ordered Sn0.5Ge0.5Si2N4 in Pm, #6, biaxially strained by -2% in the (001) plane by PBE -> unit-cell edge length a 7.727 angstrom, b-axis length 2.976 angstrom, lattice parameter c 8.011 angstrom, density 4.263 g cm⁻³, avg. NN distance rNN 1.762 angstrom, shortest Ge–X distance (X in the first shell) 1.836 angstrom
VNiOF5 in P32, #145 by PBE+U -> unit-cell edge length a 5.215 angstrom, lattice parameter c 13.39 angstrom
GaAlS3 in Cc, +1.5% biaxial strain in the (001) plane by r2SCAN -> unit-cell edge length a 11.43 angstrom, b-axis length 6.563 angstrom, lattice parameter c 7.025 angstrom, density 2.859 g cm⁻³, avg. NN distance rNN 2.235 angstrom, shortest Al–X distance (X in the first shell) 2.187 angstrom
Hf2YLaO7 in Imma, #74, biaxially strained by +1% in the (100) plane by PBEsol -> unit-cell edge length a 7.392 angstrom, b-axis length 7.525 angstrom, lattice parameter c 10.66 angstrom, density 7.805 g cm⁻³, avg. NN distance rNN 2.123 angstrom, shortest O–X distance (X in the first shell) 2.053 angstrom
Ba2HfTaO6 in P4/mmm, -2.4% uniaxial strain along [001] by PBE -> unit-cell edge length a 4.190 angstrom, lattice parameter c 8.146 angstrom, density 8.479 g cm⁻³, avg. NN distance rNN 2.228 angstrom, shortest Ta–X distance (X in the first shell) 1.998 angstrom, longest Ta bond length in the first coordination shell 2.095 angstrom
ordered Sn0.25Ge0.75 in P-6m2, #187, biaxially strained by -1% in the (0001) plane by r2SCAN -> unit-cell edge length a 4.132 angstrom, lattice parameter c 13.74 angstrom, density 5.502 g cm⁻³, avg. NN distance rNN 2.492 angstrom, shortest Sn–X distance (X in the first shell) 2.582 angstrom, longest Sn bond length in the first coordination shell 2.832 angstrom
Bi2DyO4Cl in P4/mmm, #123 by PBE -> unit-cell edge length a 3.903 angstrom, lattice parameter c 9.097 angstrom, density 8.148 g cm⁻³, avg. NN distance rNN 2.417 angstrom [observed: a = 3.855, c = 8.893 Å (diffraction)]
Sn3InAu in Cc, #9, uniaxial [001] strain of -1% by r2SCAN -> unit-cell edge length a 11.74 angstrom, b-axis length 6.566 angstrom, lattice parameter c 6.526 angstrom, density 8.816 g cm⁻³, avg. NN distance rNN 2.872 angstrom, shortest Sn–X distance (X in the first shell) 2.856 angstrom
Mg2Li in P-3m1, #164 by PBEsol -> unit-cell edge length a 3.148 angstrom, lattice parameter c 15.14 angstrom, density 1.420 g cm⁻³, avg. NN distance rNN 3.080 angstrom, shortest Mg nearest-neighbor distance 3.053 angstrom
HfTi2CN2 in Imm2, #44, uniaxial [100] strain of +1% by PBEsol -> unit-cell edge length a 3.111 angstrom, b-axis length 4.327 angstrom, lattice parameter c 9.222 angstrom, density 8.407 g cm⁻³, avg. NN distance rNN 2.140 angstrom, shortest Ti–X distance (X in the first shell) 2.120 angstrom
ordered Ga0.625Al0.375As0.25Sb0.75 in Pm, #6, uniaxial [010] strain of +1.6% by PBEsol -> unit-cell edge length a 7.297 angstrom, b-axis length 4.321 angstrom, lattice parameter c 13.95 angstrom, density 4.947 g cm⁻³, avg. NN distance rNN 2.572 angstrom, shortest As–X distance (X in the first shell) 2.479 angstrom
ordered Ba0.5Sr0.5ZrO3 in Amm2, #38 by PBEsol -> unit-cell edge length a 8.302 angstrom, b-axis length 5.873 angstrom, lattice parameter c 5.894 angstrom, density 5.817 g cm⁻³, avg. NN distance rNN 2.200 angstrom
NbMoS4, sheet, -0.75% uniaxial strain in its plane, at right angles to a shortest lattice vector by PBEsol -> unit-cell edge length a 3.239 angstrom, b-axis length 5.562 angstrom, avg. NN distance rNN 2.407 angstrom, height difference Δz between the highest and lowest atoms 3.123 angstrom, shortest S–X distance (X in the first shell) 2.397 angstrom, longest S bond length in the first coordination shell 2.449 angstrom
Sr2SnZrO6 in Amm2, at 4 GPa by PBE -> unit-cell edge length a 8.174 angstrom, b-axis length 5.826 angstrom, lattice parameter c 5.826 angstrom, density 5.759 g cm⁻³, avg. NN distance rNN 2.210 angstrom, shortest Sr–X distance (X in the first shell) 2.873 angstrom
cubic PbBaO3 in Pm-3m, #221 by PBEsol -> unit-cell edge length a 4.293 angstrom, density 8.241 g cm⁻³, avg. NN distance rNN 2.324 angstrom, shortest Pb nearest-neighbor distance 2.146 angstrom [observed: a = 4.273 Å (cubic perovskite), density = 8.3 g/cm³ (perovskite)]
Cd6Hg2MgZnTe10 in Pm, +2% biaxial strain in the (001) plane by PBE -> unit-cell edge length a 8.213 angstrom, b-axis length 4.746 angstrom, lattice parameter c 18.86 angstrom, density 5.574 g cm⁻³, avg. NN distance rNN 2.834 angstrom, shortest Te–X distance (X in the first shell) 2.686 angstrom